DFT results

Co₂YSi₂ (I4/mmm) by PET-OMAD-S (machine-learned potential) -> C44 112.9 GPa, Poisson's ratio (Hill) 0.227, isotropic aggregate V_P 6.758 km/s, aggregate shear-wave velocity V_S 4.018 km/s, Debye temperature derived from elastic moduli 547.1 K
InScN₂ (P-4m2) by PET-MAD-S 1.6 (machine-learned potential) -> C44 70.76 GPa, Poisson's ratio (Hill) 0.338, isotropic aggregate V_P 6.244 km/s, aggregate shear-wave velocity V_S 3.088 km/s, Debye temperature derived from elastic moduli 417.5 K
AlVNAs (P3m1) by MACE-MPA-0 (machine-learned potential) (remark: doubtful: it relaxed to a cell whose proportions differ from the given one's by over 8%) -> C44 44.32 GPa, Poisson's ratio (Hill) 0.357, isotropic aggregate V_P 5.774 km/s, aggregate shear-wave velocity V_S 2.726 km/s, Debye temperature derived from elastic moduli 365.9 K
NbZrCN (I4₁md) by PET-OMat-S (machine-learned potential) -> C44 128.5 GPa, Poisson's ratio (Hill) 0.247, isotropic aggregate V_P 7.952 km/s, aggregate shear-wave velocity V_S 4.610 km/s, Debye temperature derived from elastic moduli 667.4 K
Heusler AlCu₂Sc by PBEsol -> C44 72.32 GPa, Poisson's ratio (Hill) 0.304, isotropic aggregate V_P 5.744 km/s, aggregate shear-wave velocity V_S 3.046 km/s, Debye temperature derived from elastic moduli 416.4 K
MgGeN2 (R-3m) by PET-MAD-S 1.6+D3(BJ) (machine-learned potential) -> C44 149.2 GPa, Poisson's ratio (Hill) 0.198, isotropic aggregate V_P 8.791 km/s, aggregate shear-wave velocity V_S 5.398 km/s, Debye temperature derived from elastic moduli 845.5 K
body-centered cubic Ba, at p = 1.5 GPa by PBEsol -> C44 13.24 GPa, Poisson's ratio (Hill) 0.257, isotropic aggregate V_P 2.263 km/s, aggregate shear-wave velocity V_S 1.294 km/s, Debye temperature derived from elastic moduli 115.4 K; vs expt.: Ba (A2, Im-3m) at ambient pressure: Poisson's ratio = 0.28 (298 K); Ba (Im-3m) at ambient pressure: C44 = 9.5 GPa (single crystal), longitudinal speed of sound = 2080 m/s, or 2.08 km/s (295 K), transverse speed of sound = 1160 m/s, or 1.16 km/s (295 K), Debye temperature = 115 K
hexagonal InN, at p = 6 GPa by PBEsol -> C44 45.71 GPa, Poisson's ratio (Hill) 0.357, isotropic aggregate V_P 5.662 km/s, aggregate shear-wave velocity V_S 2.670 km/s, Debye temperature derived from elastic moduli 363.6 K; vs expt.: InN (P63mc): C44 = 55 GPa (film, grazing-incidence inelastic x-ray scattering); InN (P63mc) at ambient pressure: Debye temperature = 660 K (298 K)